Computed values

Within r²SCAN+D3(BJ), a sheet of ordered Sb$_2$S$_{0.5}$Te$_{2.5}$ in Cm (2 layers) (remark: doubtful) is found to have a conduction band minimum below the vacuum level of 4.15 eV.
A Cd-for-Ga substitution ($\mathrm{Cd_{Ga}}$) (site 2 of 2) in Ga$_6$ZrMg in P4/mmm (1 in 24) was studied in HSE06, where its substitution energy E$_{sub}$ equals 0.40 eV.
GaBP$_2$ in Cmmm was studied in PBEsol+D3 (remark: doubtful: it includes the strain energy of another functional's geometry), where its ΔH$_f$ equals -0.16 eV atom⁻¹.
A Mo-for-Sc substitution ($\mathrm{Mo_{Sc}}$) (15-fold site) in Sc$_5$Si$_3$ in P6$_3$/mcm (1 in 20) was studied in r²SCAN, where its mean density of states in a window of roughly ±0.4 eV centred on E$_F$ equals 0.604 states/eV per atom.
Within PBEsol, K2MnI5 in I4mm is found to have an atomic volume of 40.7 Å3/atom.
Within LDA, the (001) surface of Ag2CuIn4 in C2/m (10.8 Å film) (remark: doubtful: it includes the strain energy of another functional's geometry) is found to have a surface energy of 0.81 J/m^2.
As measured, MoO2 (monoclinic distorted rutile, P21/c) has a work function of 5.15 eV (VLEED). Within HSE06, a (101) slab of rutile MoO$_2$ in P4$_2$/mnm (7.8 Å film) (remark: doubtful: this k-mesh is coarse for a metal) is found to have a work function Φ of 4.81 eV.
Ti substituting for Cd in wurtzite CdSe in P63mc (5.56% Ti) was studied in AM05 (remark: doubtful: the moment doesn't fit the electron count, so bands are partly filled on this k-mesh), where its total magnetization of the cell equals 1.75 μ_B and its largest on-site spin moment equals 1.378 μ_B.
A (100) slab of ordered ZnS$_{0.2}$Te$_{0.8}$ in Imm2 (4.2 Å film) was studied in HSE06, where its calculated electronic band gap equals 3.38 eV.
A P-for-Si substitution ($\mathrm{P_{Si}}$) (site 5 of 7) in Si$_7$C in Pm (1.79% P) was studied in GFN1-xTB (tight binding), where its mean density of states in a window of roughly ±0.4 eV centred on E$_F$ equals 0.190 states/eV per atom.
Within WC, a neutral O vacancy ($\mathrm{V_{O}}$) (next to 2 Fe) in Fe$_2$MgBa$_3$O$_9$ in P-3m1 (30-atom cell) is found to have a total magnetization of the cell of 0.000 μ_B and a largest on-site spin moment of 2.954 μ_B.
Zn substituting for Pt (next to 8 Pt and 4 Rh) in Rh3Pt5 in I4/mmm (5% Zn) was studied in PBEsol, where its mean density of states in a window of roughly ±0.4 eV centred on E$_F$ equals 1.472 states/eV per atom.
Within r²SCAN, a neutral Al vacancy (site 4 of 5) in Ti3CoAl8 in P2/m (24-atom cell) is found to have an average nearest-neighbor outward relaxation at the defect site of -0.007 Å and a largest displacement of a host atom of 0.175 Å.
In$_3$Au$_4$Sb in Pmm2 was studied in N12, where its mean density of states in a window of roughly ±0.4 eV centred on E$_F$ equals 0.359 states/eV per atom.
A (0001) slab of Ag$_2$Pt$_7$ in P-31m (20.7 Å film) was studied in HSE06, where its mean density of states in a window of roughly ±0.2 eV centred on E$_F$ equals 0.729 states/eV per atom.
RuV$_2$ in P-3m1 was studied in PBEsol, where its calculated electronic band gap equals 0.00 eV.